crystal & symmetry & system & theory & calculated E$_{gap}$ [eV] & lab value \\
\hline
monoclinic Y$_2$Si$_2$Se$_7$ & C2/m & - & HSE & 1.30 & - \\
YLuAl2O6 & P-3m1 & - & HSE & 5.31 & - \\
trigonal SrGaSiH & P3m1 & (10-10) biaxial strain, ε$_∥$ = +2.4%, ε$_⊥$ = 0 & evGW0@r²SCAN & 1.07 & - \\
rhombohedral CsRhS$_2$ & R3m & - & GGA-PBEsol & 1.06 & - \\
orthorhombic Cu$_2$ZnI$_4$ & Fmm2 & - & SCAN0 & 3.97 & Cu2ZnI4 (I-42m): band gap 3.1 eV (film, optical absorption) \\
orthorhombic Sn$_2$CuO$_3$ & Pmmn & - & LDA & 0.00 & - \\
cubic LaOs$_4$As$_{12}$ & Im-3 & uniaxially strained by -0.8% along [111] & r²SCAN & 0.00 & unstrained LaOs4As12 (filled skutterudite, Im-3): band gap 0 eV (a metal, no gap) \\
SnGeCSi5 & P222 & -1.5% uniaxial strain along [001] & HSE & 0.00 & - \\
rhombohedral ordered Cd$_{0.25}$Zn$_{0.75}$O & R-3m & - & r²SCAN & 0.87 & Cd0.25Zn0.75O (alloy, P63mc): band gap 2.46 eV (film, near-band-edge luminescence) \\
rhombohedral Ba$_4$N$_2$HCl & R-3m & - & evGW0@r²SCAN & 1.91 & - \\
monoclinic Ag$_2$CdSiS$_2$Se$_2$ & C2 & +1.6% axial strain along [010] at fixed cross-section & GGA-PBEsol & 0.58 & - \\
fcc Ar & Fm-3m & at p = 1.5 GPa & DSH & 14.37 & Ar (solid, Fm-3m) at ambient pressure: band gap 14.16 eV (4.2 K, exciton absorption series limit) \\
W4S6TeSe & Pm & - & HSE06+D3(BJ) & 1.10 & - \\
Ba4PbSeI2 & P2/m & -3% biaxial strain in the (001) plane & HSE & 0.00 & - \\
tetragonal Mo2B & I4/mcm & - & HSE & 0.00 & band gap 0 eV (a metal, no gap) \\
Ba2Ag3Se2S2 & I4/mmm & - & HSE & 0.00 & - \\
cubic La$_6$C$_2$BiSb & Fm-3m & - & LAK & 0.00 & - \\
orthorhombic ordered Cd$_{0.75}$Hg$_{0.25}$S & Amm2 & biaxial ε$_∥$ = -0.75%, (010) plane & LDA & 0.92 & - \\
hexagonal MgAuAs & P6$_3$/mmc & - & revTPSS & 0.00 & - \\
monoclinic Pd$_3$AuIn$_5$Sn$_3$ & Cm & - & r²SCAN & 0.00 & - \\
In5As3S3 & Pmm2 & +3.6% biaxial strain in the (010) plane & PBEsol+D3(BJ) & 0.20 & - \\
S & P3221 & - & RS-DDH & 3.81 & S (Fddd): band gap 2.65 eV (direct) \\
triclinic MnFeAu$_4$Pd$_3$ & P-1 & ordered P-1 structure with 100% unlike-atom pairs & GGA-PBEsol & 0.00 & - \\
orthorhombic CsO$_2$Cl & Cmcm & biaxial ε$_∥$ = +1.5%, (100) plane & GLLB-SC & 5.08 & - \\